With GW (G0W0 from r2SCAN), we obtain for SrBi2O6 (P-31m) (+1% uniaxial strain along [11-20]) a computed smallest direct gap of 3.052 eV and a median energy of the optical transitions of 8.938 eV.
With HSE06@PBE, we obtain for AlN (P63/mmc) a computed smallest direct gap of 3.897 eV. Experiment gives AlN (F-43m) a smallest direct gap of 5.93 eV (film, spectroscopic ellipsometry).
With CAM-B3LYP, we obtain for Hg2Cd4SeSTe4 (C222, orthorhombic) (biaxial ε_∥ = +1%, (001) plane) a computed smallest direct gap of 3.089 eV.
Calculations on TiPt2S5Se (P3m1) (+2% biaxial strain in the (0001) plane) with HSE06+D3(BJ) yield a computed smallest direct gap of 0.770 eV.
With SCAN0, we obtain for Zn2SnSiAs4 (I-4) a computed smallest direct gap of 2.257 eV.
Calculations on Pb3Cd2S5 (R-3m) with DFT (r2SCAN) yield a computed smallest direct gap of 1.258 eV.
Calculations on Ag2VPO6 (C2/m) (+2% biaxial strain in the (100) plane, other dimensions held) with DFT (r2SCAN) yield a computed smallest direct gap of 2.014 eV.
Calculations on Hg3Zn2SSe4 (R3m, rhombohedral) with HSE12s yield a computed smallest direct gap of 0.586 eV.
With HSE12s, we obtain for Sn2HfSe6 (C2/m, monoclinic) a computed smallest direct gap of 1.361 eV.
Calculations on BeAu2F4 (I-42m) (on the lattice of BeAg2F4) with hybrid DFT (HSE06) yield a computed smallest direct gap of 0.957 eV.
Calculations on Sr3SiN3 (R-3, rhombohedral) with hybrid DFT (HSE06) yield a computed smallest direct gap of 0.792 eV.
Calculations on Nb13CuO33 (C2/m, monoclinic) (biaxial ε_∥ = +1.5%, (100) plane) with CAM-B3LYP (remark: doubtful: the k-mesh, or the interpolation on it, may be too coarse) yield a computed smallest direct gap of 6.152 eV.
Calculations on zinc telluride (P6422, hexagonal) with QSGW yield a computed smallest direct gap of 1.754 eV. Experiment gives ZnTe (cubic, F-43m) a band gap of 2.26 eV (300 K).
With vdW-DF3-opt2, we obtain for octachloronaphthalene (P21/c, monoclinic) a computed smallest direct gap of 2.072 eV.
With r2SCAN+D3(BJ), we obtain for AlGaS2 (P-6m2, hexagonal) a computed smallest direct gap of 2.645 eV.
With hybrid DFT (HSE06), we obtain for Ba2Cs2PAs (P4mm, tetragonal) a computed smallest direct gap of 1.694 eV and a median energy of the optical transitions of 4.089 eV.
With hybrid DFT (HSE06), we obtain for PdCsO6I (P312, trigonal) a computed smallest direct gap of 3.162 eV.
Calculations on AlGa7N8 (Cm, monoclinic) (P = 8 GPa) with HSE06@PBE yield a computed smallest direct gap of 3.719 eV.
With DFT (LDA), we obtain for silver metaphosphate (R-3, rhombohedral) a computed smallest direct gap of 1.077 eV.
Calculations on Bi4RuCl2 (I4/m, tetragonal) with rev-vdW-DF2 yield a computed smallest direct gap of 0.422 eV.
Calculations on Hg2Zn5Se2Te5 (R3m) with hybrid DFT (HSE06) yield a computed smallest direct gap of 0.442 eV.
Calculations on Bi4ZnMgSe8 (R3m, rhombohedral) with DFT-PBEsol yield a computed smallest direct gap of 0.868 eV.
With DD-RSH-CAM, we obtain for ZnPb2O2Cl2 (C2/m, monoclinic) (biaxial ε_∥ = +3%, (001) plane) a computed smallest direct gap of 4.172 eV.
With hybrid DFT (HSE06), we obtain for NaBiTi2O6 (C2/m) a computed smallest direct gap of 4.224 eV, a shear modulus (Hill average) of 40.98 GPa, a Young's modulus (Hill average) of 104.2 GPa, an energy relative to the C2/c structure of 19.14 meV/atom, a Poisson's ratio (Hill average) of 0.271 and a longitudinal speed of sound in a polycrystal of 5.330 km/s. As measured, Bi0.5Na0.5TiO3 (rhombohedral perovskite, R3c) has a band gap of 3.3 eV.
With evGW0@PBEsol, we obtain for C2N2S2Se (Pnma) (at 0.5 GPa) a computed smallest direct gap of 4.454 eV.
Calculations on Au2TlPO4 (I-42m, tetragonal) (keeping the KAu2PO4 lattice) with BLYP yield a computed smallest direct gap of 0.978 eV.
With DFT-PBEsol, we obtain for Be2Cd3Se4Te (R3m, rhombohedral) (remark: doubtful: the gap is so narrow that the bands may be crossed or inverted) a computed smallest direct gap of 0.063 eV.
With DFT (r2SCAN), we obtain for ThSe2 (P4/nmm) a computed smallest direct gap of 0.828 eV.
Calculations on VCu3S3Te (R3m, rhombohedral) with hybrid DFT (HSE06) yield a computed smallest direct gap of 2.157 eV and a hole mass (harmonic mean over directions) of 0.573 m_e.
Calculations on Y4Hf3Si3O18 (Cm) (on the lattice of Y4Hf3Ti3O18) with DFT (LDA) yield a computed smallest direct gap of 3.362 eV.
With DFT (r2SCAN), we obtain for Sn2Cd3Se3TeS (Cm, monoclinic) a computed smallest direct gap of 1.503 eV.
Calculations on As2S2Se (R3m, rhombohedral) (biaxial ε_∥ = +1%, (0001) plane) with rev-vdW-DF2 yield a computed smallest direct gap of 0.518 eV.